When MoSTe (P-3m1) (-3% equibiaxial strain in (0001)) is calculated with PBE (remark: doubtful: the gap is so narrow that the bands may be crossed or inverted), the theoretical VBM–CBM gap is 0.10 eV.

Measurements on unstrained HfO2 (P21/c) find a volume of 11.53 Å³/atom (diffraction). We ran PET-OMAD-S (machine-learned potential) on ferroelectric orthorhombic hafnia (under uniaxial strain of +1% in the [100] direction) and found that its volume per atom is 11.0 A^3/atom.

We ran r²SCAN on W2NbCrN4 (P3m1) (-1% biaxial strain in the (0001) plane) and found that its density of states within about 0.4 eV of the Fermi energy is 0.450 states/eV per atom and its mean in-plane normal stress in the tension-positive convention is -7.849 GPa.

We ran PBE on ordered Cd0.5Zn0.5S0.75Se0.25 (Pm) and found that its conduction-band effective mass is 0.12 m₀.

We ran r2SCAN+D3(BJ) on a sheet of InGaTe2 (remark: doubtful) and found that its valence band maximum below the vacuum level is 5.66 eV.

When ordered Hf0.6Zr0.4N (R-3m) is calculated with MACE-MPA-0 (machine-learned potential) (remark: without LO-TO splitting), the ω_max(Γ) is 476 cm^-1.

Experiment gives RuHf (Pm-3m) a volume of 16.77 Å³/atom (diffraction). When B2 RuHf (Pm-3m) is calculated with revPBE, the volume per atom is 17.4 A^3/atom.

We ran PBE on NiPd (P-6m2) and found that its net magnetization is 0.53 μB/atom.

We ran PBEsol on Sc2In (P63/mmc) (+1% biaxial strain in the (11-20) plane) and found that its volume per atom is 22.6 A^3/atom.

When ordered Cd0.5Zn0.5S0.5Se0.5 (P3m1) (constrained to the HgZnSSe lattice) is calculated with PBEsol, the average distance from each atom to its closest neighbor is 2.412 Å and the avg. NN distance at the Cd site (4 neighbors) is 2.549 Å.

We ran PBE on PtPdGe2 (Pmc21) (under uniaxial strain of +3% in the [001] direction) and found that its density of states within about 0.2 eV of the Fermi energy is 0.267 states/eV per atom.

When Ce3ZrO8 (P4/mmm) (started as P-4m2) is calculated with PBEsol, the E − E(P4/mmm) is 0.00 meV/atom.

When Ti3Te4 (C2/m) (+1% equibiaxial strain in (001)) is calculated with PBE, the density of states within about 0.2 eV of the Fermi energy is 0.982 states/eV per atom, the strain energy is 1.694 meV/atom and the mean in-plane normal stress in the tension-positive convention is 1.086 GPa.

When Zn3GeSSe2Te (Pm) is calculated with PBE0, the theoretical smallest direct gap is 2.920 eV.

When NaLiSe2 (P3m1) is calculated with r²SCAN, the conduction-band effective mass is 0.31 m₀.

When NbMoV2S8 (Pmmm) is calculated with PBE (remark: doubtful), the largest local magnetic moment (spin contribution) is 0.620 Bohr magnetons.

Experiment gives unstrained Ga2O3 (corundum, R-3c) a density of 6.44 g/cm³ (calculated from unit cell). We ran PBEsol on Ga2O3 (R-3) (-1.2% uniaxial strain along [0001]) and found that its a-axis lattice constant is 5.045 Å, its cell parameter along the c axis is 13.74 Å, its density is 6.168 g/cc, its average distance from each atom to its closest neighbor is 1.915 Å, its shortest center-to-vertex distance in the O coordination polyhedron is 1.896 Å and its largest O–ligand distance in the first coordination shell is 2.163 Å.

We ran PBEsol+D3(BJ) on a sheet of Sb2Te3 (+6% biaxial strain in its plane) and found that its valence band maximum below the vacuum level is 5.35 eV.

When BaPbSn2O6 (P4/mmm) (under uniaxial strain of +1.6% in the [110] direction) is calculated with vdW-DF-cx, the theoretical VBM–CBM gap is 0.99 eV.

We ran PBE on AlSn (P-6m2) (under uniaxial strain of -4.5% in the [0001] direction, other dimensions fixed) and found that its density of states within about 0.2 eV of the Fermi energy is 0.369 states/eV per atom and its σ (uniaxial, tension positive) is -5.933 GPa.

We ran PBEsol on Ca2Si2Se3Te3 (Cm) and found that its density of states within about 0.2 eV of the Fermi energy is 0.301 states/eV per atom.

When LiLaIn6 (P4/mmm) (under uniaxial strain of +2% in the [110] direction) is calculated with PBEsol (remark: doubtful: the k-mesh, or the interpolation on it, may be too coarse; without LO-TO splitting), the ω_max(Γ) is 225 cm^-1.

When HgAl2S4 (I-4) (at 2 GPa) is calculated with PBE0, the theoretical smallest direct gap is 4.096 eV.

When zinc-blende SiGe (F-43m) is calculated with GFN1-xTB (tight binding), the Hill shear modulus is 39.26 GPa, the Young's modulus E in the Hill approximation is 100.5 GPa, the E − E(Pm) is -0.16 meV/atom, the isotropic Poisson ratio (VRH) is 0.281 and the empirically estimated Vickers hardness is 5.928 GPa.